* AuCu$_{5}$Co$_{4}$Hf$_{6}$ (Amm2, orthorhombic): r²SCAN density of states N(E) averaged over approximately E$_{F}$ ± 0.4 eV 0.678 states/eV per atom
* MoZrSnS$_{6}$ (P3m1, trigonal): PBEsol+DMFT largest persistent d-electron local moment in the paramagnet 0.479 μ_B, largest unscreened (instantaneous) d-shell local moment 1.924 μ_B, mass enhancement m*/m 1.431
* Al$_{3}$Zn$_{2}$CoY$_{3}$ (P$\bar{6}$2m, hexagonal): PBEsol E$_{form}$ -0.49 eV per atom
* In$_{3}$Ru (P4$_{2}$/mnm, tetragonal): BEEF-vdW elastic stiffness coefficient c$_{33}$ 98.59 GPa, elastic stiffness coefficient c$_{44}$ 56.64 GPa, ν$_{H}$ 0.251, aggregate compressional wave velocity V$_{P}$ 4.170 km s⁻¹, isotropic aggregate V$_{S}$ 2.404 km s⁻¹, Debye temperature from elastic wave velocities 277.1 K; vs experiment: Debye temperature = 258 K (single crystal, calorimetric, specific heat)
* HfSn$_{2}$S$_{4}$Se$_{2}$ (C2/m, monoclinic): HSE06+D3(BJ) computed E$_{g}$ (direct) 1.392 eV
* Cd$_{3}$Sn$_{2}$S$_{2}$Se$_{3}$ (R3m, rhombohedral): PET-OMat-S (machine-learned potential) E$_{form}$ -0.46 eV per atom
* Al$_{3}$TaTi$_{2}$ (Cmmm, orthorhombic), under uniaxial strain of -2.4% in the [100] direction: PET-MAD-S 1.6 (machine-learned potential) cell volume per atom 16.2 Å3/atom
* RhYH$_{6}$ (R$\bar{3}$m, rhombohedral), under uniaxial strain of -2% in the [0001] direction: PBE0 computed E$_{g}$ (direct) 3.727 eV
* PtGa (Pm-3m), on the lattice of PtAl: vdW-DF2 density of states N(E) averaged over approximately E$_{F}$ ± 0.2 eV 0.466 states/eV per atom, average band velocity magnitude at E$_{F}$ 7.553 10⁵ m/s
* Zn$_{2}$Ti$_{5}$ (C2/m, monoclinic): PET-OMat-S (machine-learned potential) (remark: without LO-TO splitting) highest optical phonon frequency at Γ 269 cm⁻¹
* SiO$_{2}$ (Ia$\bar{3}$d, cubic): PBEsol lowest zone-center optical phonon frequency (negative if imaginary) 16.96 cm⁻¹, mean clamped-ion dielectric constant 2.054, orientationally averaged refractive index in the long-wavelength limit 1.433, Δn (n$_{e}$ − n$_{o}$) 0.000; vs experiment: SiO2 (amorphous): electronic permittivity = 2.098 (extrapolated from visible refractive index, refractive index dispersion); SiO2 (phase not stated): size of the birefringence = 0.009; SiO2 (quartz): refractive index = 1.544 (at 589 nm, uniaxial crystal)
* CuTlS2 (P-4m2): WC G$_{VRH}$ 20.32 GPa, Young's modulus (Voigt–Reuss–Hill average) 55.10 GPa, elastic stiffness coefficient c$_{11}$ 100.7 GPa, elastic stiffness coefficient c$_{12}$ 36.68 GPa, elastic stiffness coefficient c$_{13}$ 55.13 GPa, elastic stiffness coefficient c$_{33}$ 78.15 GPa
* Al$_{2}$NiPd$_{6}$ (Fmmm, orthorhombic): PBEsol density of states N(E) averaged over approximately E$_{F}$ ± 0.2 eV 0.592 states/eV per atom
* WLu$_{6}$O$_{12}$ (R$\bar{3}$, rhombohedral): HSE06+BSE (remark: doubtful) electron–hole binding energy of the lowest direct excitonic state 0.980 eV, lowest dipole-allowed exciton energy 3.910 eV, n at 589 nm including e–h interaction 2.095
* Ga3AlAs3Sb (R3m): r²SCAN E$_{form}$ -0.40 eV per atom
* IrScBaO$_{6}$ (P312, trigonal): MACE-MPA-0 (machine-learned potential) elastic stiffness coefficient c$_{44}$ 27.09 GPa, ν$_{H}$ 0.346, aggregate compressional wave velocity V$_{P}$ 4.449 km s⁻¹, isotropic aggregate V$_{S}$ 2.156 km s⁻¹, Debye temperature from elastic wave velocities 284.6 K